According to r²SCAN, of the electrons alone, at long wavelengths, ThSi4O10 [No. 130] has a RI of 1.579 and a birefringence Δn of 0.046. In the lab, AlOCl (Pmmn) shows a formation enthalpy of -794.8 kJ/mol, or -2.746 eV/atom (powder, 298 K, solution calorimetry). According to r²SCAN+rVV10, AlOCl [Pmmn] has a formation energy per atom of -2.69 eV per atom. At the r²SCAN+rVV10 with independent particles and HSE06's gap, where absorption reaches 1 per μm level, Sr13Sn5Te18 [Cm] (gap: HSE06, wavelength: 589, thickness: 500) shows an optical absorption edge taken at α = 1 μm⁻¹ of 1.48 eV. According to PBEsol, Reuss's bound at 300 K, Zr2TaCN2 [I4/mmm] has a bulk modulus in the Reuss approximation at 300 K calculated with the PBEsol functional of 275 GPa. Experiment gives Bi2Te3 (R-3m) a smallest direct gap of 0.18 eV and a density of 7.73 g/cm³ (298 K). At the HSE06+D3 level, Bi2Te3 [No. 160] shows a calculated minimum direct band gap of 0.51 eV, a mass density of 8.11 g/cm3 and a decomposition energy (negative if stable) of 21 meV atom⁻¹. At the r2SCAN level, GaCd5Pd2 [No. 140] shows a formation energy per atom of -0.19 eV per atom. At the r2SCAN level, CsTlO(CO3) [P-6] shows a formation energy per atom of -1.33 eV per atom. According to r²SCAN, from the optical spectrum, BaPdGe [P213] has a Drude plasma frequency of 2.14 eV. When ZnCl2 (Pna21) is measured, the formation enthalpy is -415.1 kJ/mol (at 298 K). At the r2SCAN level, orthorhombic ZnCl2 shows a formation energy per atom of -1.38 eV per atom. At the Boltzmann equation in PET-MAD, on a structure that the potential relaxed and DFT didn't level, CdI2-type HfSe2 (temperature: 300) shows a coherence (tunnelling) conductivity normalised to total κ_L at 300 K (BTE, MLIP force constants) of 1 %, a four-phonon scattering rate normalized to the total rate for heat-carrying phonons at 300 K (BTE with MLP force constants) of 12 % and a phonon mean free path at which the normalized cumulative κ_L reaches 0.5 (BTE with an MLFF, T = 300 K) of 57.3 nm. According to PBEsol, CaNaP [No. 26] has a ⟨ħω_LO⟩ of 32 meV. According to r²SCAN+rVV10, GaLiGeSe4 [No. 82] has a formation energy per atom of -0.72 eV per atom. According to r2SCAN, Lu3BO12C3 [No. 161] has a volume of 12.4 Å³ per atom. According to r²SCAN+U, layered perovskite NiK2F4 has a G-modulus of 27 GPa and a Young's modulus of elasticity of 69 GPa. According to phonons at Γ and the response to a field (r²SCAN+rVV10), rhombohedral perovskite CsGeCl3 (temperature: 300, carriers: holes, doping: 18) has a static dielectric constant used in AMSET of 11.0 and a polar phonon effective energy ħω_eff of 22 meV. In experiments on TiO2 (I41/amd), the band gap is 3.2 eV (anatase). At the HSE06 level, anatase TiO2 [No. 141] shows a calculated electronic band gap of 3.71 eV. According to time-dependent r²SCAN, Al2Ru3B2 [No. 65] has a main EELS peak energy (TDDFT) of 24.6 eV. At the r²SCAN with independent particles and HSE06's gap, where absorption reaches 1 per μm level, CuNaCO3 [No. 11] (gap: HSE06, wavelength: 589, thickness: 500) (remark: 0.53 eV above the gap) shows an optical absorption edge taken at α = 1 μm⁻¹ of 3.64 eV. At the self-consistent phonons (a learned potential corrected by r²SCAN, on DFT's structure as the potential relaxed it when warm) level, SnGaSrH [No. 156] shows a SCPH lattice vibrational free energy at 300 K (r2SCAN-corrected machine-learned force field) of 5.2 meV atom⁻¹ and a σ^A (300 K, SCPH, r²SCAN-corrected ML potential) of 0.34. According to PBEsol, for one domain at 0 K, HgLi2Br4 [No. 7] has an absolute c-axis piezoelectric strain coefficient d_33 of 21.5 pC/N. At the Boltzmann equation in r²SCAN level, CaHfF6 [Fm-3m] (temperature: 300) shows a r2SCAN BTE mode-averaged phonon linewidth normalized by frequency at 300 K of 25.0 %. According to PBEsol, harmonic, AlZnIr2 [No. 123] has a PBEsol highest phonon frequency ω_max of 391 cm-1, a PBEsol frequency of the most unstable phonon mode (negative, or 0 if no mode is unstable) of 0 cm-1, a lowest zone-centre optic phonon wavenumber calculated with PBEsol (negative when imaginary) of 111 cm-1, a phonon band centre of the Zn sublattice (DFT-PBEsol) of 202 cm-1, a DFT-PBEsol per-axis ⟨u²⟩^(1/2) of Zn at T = 298 K of 0.066 Å and a DFT-PBEsol per-axis ⟨u²⟩^(1/2) of Zn at T = 0 K of 0.0376 Å. According to r2SCAN, Na2SO4 [No. 5] has a net magnetization of 0.00 μ_B/atom. At the r²SCAN+rVV10 level, AuKSe [No. 67] shows a formation energy per atom of -0.75 eV per atom.